First-principles data

| Crystal | Symmetry | System | Method | Remark | Result | measured |
|---|---|---|---|---|---|---|
| LaYN$_2$ (lanthanum yttrium nitride) | P4/mmm | - | AM05 | doubtful | density of states within about 0.2 eV of the Fermi level 0.085 states/eV per atom | - |
| Pt2GeSi | Pmc21 | -0.75% biaxial strain in the (001) plane | DFT-PBE | - | density of states within about 0.2 eV of the Fermi level 0.251 states/eV per atom; energy relative to the unstrained cell 1.419 meV/atom; mean in-plane stress, positive in tension -1.683 GPa | - |
| CsCl-type LiHg | Pm$\bar{3}$m | -0.75% uniaxial deformation along [110] | rVV10 | - | density of states within about 0.2 eV of the Fermi level 0.323 states/eV per atom; mean Fermi velocity 11.39 10⁵ m/s; energy relative to the unstrained cell 0.038 meV/atom; uniaxial stress, positive in tension -0.172 GPa | - |
| CoAl | P2/m | - | DFT-r2SCAN | - | density of states within about 0.2 eV of the Fermi level 0.344 states/eV per atom; spin polarisation near the Fermi level 6.41 %; largest spin moment on one atom 1.326 μB | - |
| NbMo | Cmm2 | - | LAK | - | density of states within about 0.2 eV of the Fermi level 0.717 states/eV per atom | - |
| Zr$_2$CN | R$\bar{3}$m | - | DFT-PBEsol | - | density of states within about 0.2 eV of the Fermi level 0.250 states/eV per atom; mean Fermi velocity 8.198 10⁵ m/s | - |
| ordered Si$_{1.5}$Ge$_{0.5}$C | P3m1 | - | DFT-PBEsol | - | density of states within about 0.2 eV of the Fermi level 0.222 states/eV per atom | - |
| Au-In compound AuIn | P4/mmm | - | PW91 | - | density of states within about 0.2 eV of the Fermi level 0.408 states/eV per atom | - |
| Ga$_3$NPSb | P3m1 | - | WC | - | density of states within about 0.2 eV of the Fermi level 0.199 states/eV per atom | - |
| Ta-W-Mo compound Ta$_3$WMo$_2$ | Amm2 | -1.5% uniaxial deformation along [010] | DFT-PBE | - | density of states within about 0.2 eV of the Fermi level 0.699 states/eV per atom | - |
| Cu-Sn compound CuSn | P6/mmm | - | r2SCAN+rVV10 | - | density of states within about 0.2 eV of the Fermi level 0.384 states/eV per atom | - |
| Ca$_2$CuFeO$_4$ (calcium copper iron oxide) | P4/mmm | +3.6% biaxial strain parallel to (001) | DFT-PBE | - | density of states within about 0.2 eV of the Fermi level 0.308 states/eV per atom; spin polarisation near the Fermi level -51.30 %; largest spin moment on one atom 2.974 μB | - |
| ordered Hf$_{0.2}$Zr$_{0.4}$Ti$_{0.4}$N | R$\bar{3}$m | -2.4% biaxial strain parallel to (0001) | DFT-PBE | - | density of states within about 0.2 eV of the Fermi level 0.371 states/eV per atom | - |
| cubic Mg$_2$Sn | - | - | LDA+SOC | - | density of states within about 0.2 eV of the Fermi level 0.103 states/eV per atom | - |
| ordered WGe$_{0.5}$Si$_{1.5}$ | Cm | -3.6% biaxial strain parallel to (001) | DFT-PBE | - | density of states within about 0.2 eV of the Fermi level 0.142 states/eV per atom; energy relative to the unstrained cell 60.57 meV/atom; mean in-plane stress, positive in tension -20.01 GPa | - |
| AuCu3-type YIn$_3$ | Pm$\bar{3}$m | - | DFT-PBE | - | density of states within about 0.2 eV of the Fermi level 0.464 states/eV per atom; shear modulus (Hill average) 25.05 GPa; Young's modulus (Hill average) 65.06 GPa; elastic constant C11 84.67 GPa; elastic constant C12 38.36 GPa; elastic constant C44 26.40 GPa | - |
| WNI | - | free-standing 2D crystal, keeping the WNBr lattice | DFT (LDA) | - | density of states within about 0.2 eV of the Fermi level 0.398 states/eV per atom | - |
| ScBN$_2$ | P$\bar{6}$m2 | keeping the AlBN$_2$ lattice | r2SCAN+rVV10 | - | density of states within about 0.2 eV of the Fermi level 0.248 states/eV per atom; mean Fermi velocity 2.994 10⁵ m/s | - |
| Sr$_2$AgAuP$_2$ (strontium silver gold phosphide) | P$\bar{6}$m2 | - | optB88-vdW | - | density of states within about 0.2 eV of the Fermi level 0.027 states/eV per atom | - |
| Ag-Ni-Al compound AgNi$_3$Al$_4$ | P4/mmm | - | rVV10 | - | density of states within about 0.2 eV of the Fermi level 0.337 states/eV per atom | - |
| CeYCo$_4$Si$_4$ (cerium yttrium cobalt silicide) | C2/m | +2% biaxial strain parallel to (001) | DFT (LDA) | doubtful | density of states within about 0.2 eV of the Fermi level 0.871 states/eV per atom | - |
| ordered In$_{0.25}$Al$_{0.75}$Sb | Pmm2 | - | DFT (LDA) | - | density of states within about 0.2 eV of the Fermi level 0.609 states/eV per atom | - |
| TiMoN (titanium molybdenum nitride) | Imma | -0.5% uniaxial deformation along [010] | PW91 | - | density of states within about 0.2 eV of the Fermi level 0.614 states/eV per atom | - |
| HfMoN$_2$ (hafnium molybdenum nitride) | P$\bar{6}$m2 | sheared by +2.25% between the [11$\bar{2}$0] and [0001] axes | DFT-r2SCAN | - | density of states within about 0.2 eV of the Fermi level 0.245 states/eV per atom; mean Fermi velocity 2.384 10⁵ m/s | - |
| WMo3Se12 | - | sheet | revPBE | - | density of states within about 0.2 eV of the Fermi level 0.416 states/eV per atom | - |
| Ag-Au-Pt compound AgAu$_2$Pt | F$\bar{4}$3m | keeping the AgAu$_2$In lattice | DFT-PBE | - | density of states within about 0.2 eV of the Fermi level 0.343 states/eV per atom; mean Fermi velocity 8.579 10⁵ m/s | - |
| Ti$_3$MoN$_2$ (titanium molybdenum nitride) | Imm2 | - | DFT-r2SCAN | - | density of states within about 0.2 eV of the Fermi level 0.606 states/eV per atom | - |
| Cs$_2$PtAuH$_6$ (cesium platinum gold hydride) | Fm$\bar{3}$m | - | revPBE | - | density of states within about 0.2 eV of the Fermi level 0.177 states/eV per atom | - |
| tetragonal rutile VO$_2$ | - | - | revTPSS | - | density of states within about 0.2 eV of the Fermi level 0.450 states/eV per atom; spin polarisation near the Fermi level 99.15 %; largest spin moment on one atom 1.054 μB | - |
| beta-FeB | Pnma | -1% biaxial strain in the (001) plane | DFT-PBEsol | - | density of states within about 0.2 eV of the Fermi level 0.807 states/eV per atom; spin polarisation near the Fermi level -73.67 %; largest spin moment on one atom 1.206 μB | unstrained FeB (Pnma): ordered moment = 1.1 μB (for Fe, 4 K, magnetisation) |
| Rb2BiPb3 | R-3m | - | revPBE | doubtful | density of states within about 0.2 eV of the Fermi level 0.536 states/eV per atom | - |
| La-Li-In compound LaLi$_2$In | Fm$\bar{3}$m | - | RPBE+D3 | - | density of states within about 0.2 eV of the Fermi level 0.289 states/eV per atom; mean Fermi velocity 3.775 10⁵ m/s | - |